K3NaTe2O6 (#147) by DFT (PBEsol) → average volume per atom 18.1 A^3/atom
zinc-blende cadmium sulfide by Stillinger-Weber (force field) → average volume per atom 24.8 A^3/atom [lab value: volume = 24.81 Å³/atom (diffraction)]
Zr3O (P6322) by DFT (PBEsol) → average volume per atom 17.4 A^3/atom [lab value: Zr3O (R-3c): volume = 17.83 Å³/atom (diffraction)]
Al6GaBP8 (#216) by SevenNet-l3i5 (machine-learned potential) → average volume per atom 19.2 A^3/atom
W3Si2Ge4 (Fmm2) by DFT (PBEsol) → average volume per atom 14.4 A^3/atom
TiGaSb (#43) by DFT (PBE) → average volume per atom 18.8 A^3/atom
MgCdZn2O4 (Amm2) by DFT (LDA) → average volume per atom 13.1 A^3/atom
beta-Pd2As by DFT (r2SCAN) → average volume per atom 15.7 A^3/atom [lab value: Pd2As (Cmc21): volume = 14.98 Å³/atom (diffraction)]
VSSe (#186) by PBE+D3(BJ) → average volume per atom 17.6 A^3/atom
SnSi (F-43m) by GFN1-xTB (tight binding) → average volume per atom 27.4 A^3/atom
zinc-blende silicon carbide by PET-OMat-S (machine-learned potential) → average volume per atom 10.5 A^3/atom [lab value: volume = 10.35 Å³/atom (diffraction)]
aluminum nitride (#216) by SevenNet-l3i5 (machine-learned potential) → average volume per atom 10.7 A^3/atom [lab value: AlN (P63mc): volume = 10.43 Å³/atom (diffraction)]
rock-salt indium arsenide by PET-MAD-S 1.6 (machine-learned potential) → average volume per atom 23.0 A^3/atom [lab value: InAs (F-43m): volume = 27.79 Å³/atom (diffraction)]
TeO2 (P212121) by MACE-MPA-0 (machine-learned potential) → average volume per atom 17.0 A^3/atom [lab value: volume = 15.23 Å³/atom (diffraction)]
vacancy-ordered double perovskite cesium hexachlorostannate (#225) by DFT (r2SCAN) → average volume per atom 31.8 A^3/atom [lab value: volume = 30.78 Å³/atom (diffraction)]
ScAl3N4 (#8) by SevenNet-l3i5+D3(BJ) (machine-learned potential) → average volume per atom 11.3 A^3/atom
B3 magnesium oxide by DFT (r2SCAN) → average volume per atom 11.9 A^3/atom [lab value: MgO (Fm-3m): volume = 9.34 Å³/atom (296 K, diffraction)]
Pt2Pd3 (Immm) by MACE-MPA-0 (machine-learned potential) → average volume per atom 15.4 A^3/atom
In2S2Se (#5) by rev-vdW-DF2 → average volume per atom 24.1 A^3/atom
carbon (#166) by rev-vdW-DF2 → average volume per atom 8.9 A^3/atom [lab value: C (Fd-3m): volume = 5.67 Å³/atom (323 K, diffraction)]
platinum diselenide (#12) by PBE+D3(BJ) → average volume per atom 19.8 A^3/atom [lab value: PtSe2 (P-3m1): volume = 20.18 Å³/atom (diffraction)]
Ta2NiS5 (Cmcm) by PBE+D3(BJ) → average volume per atom 18.9 A^3/atom
barium hydride chloride (#129) by DFT (PBE) → average volume per atom 23.8 A^3/atom [lab value: volume = 23.29 Å³/atom (diffraction)]
YSc2N3 (#139) by DFT (LDA) → average volume per atom 12.0 A^3/atom
LaAl2Ge2 (#164) by MACE-MPA-0 (machine-learned potential) → average volume per atom 22.7 A^3/atom [lab value: volume = 22.43 Å³/atom (diffraction)]
Pd6Si2Ge (P-6) by PET-OMat-S (machine-learned potential) → average volume per atom 14.7 A^3/atom
HfTaNbC3 (#44) by DFT (PBEsol) → average volume per atom 11.4 A^3/atom
Zr12MnNiTe4 (#189) by DFT (r2SCAN) → average volume per atom 21.2 A^3/atom
alpha-quartz germanium dioxide (#154) by rigid-ion Morse (force field) → average volume per atom 16.6 A^3/atom [lab value: volume = 13.53 Å³/atom (diffraction)]
Al5Sb2PAs2 (Cm) by PET-MAD-S 1.6 (machine-learned potential) → average volume per atom 24.9 A^3/atom
SnGe2Si21 (Cm) by GFN1-xTB (tight binding) → average volume per atom 22.5 A^3/atom
wurtzite HgS (P63mc) by PET-OMat-S (machine-learned potential) → average volume per atom 27.0 A^3/atom [lab value: HgS (F-43m): volume = 25.05 Å³/atom (diffraction)]